Compound & Space group & System & Theory & Remark & Result & measured \\
\hline
M'-YTaO4 & P2/c & -1.2% biaxial strain in the (001) plane & PET-OMat-S (machine-learned potential) & - & V/N 12.4 Å³/atom & unstrained YTaO4 (P2/c): volume 12.25 Å³/atom (diffraction) \\
InGaAsBi & Pmm2 & - & LDA & without LO-TO splitting & highest-frequency Γ mode without LO–TO splitting 217 cm⁻¹ & - \\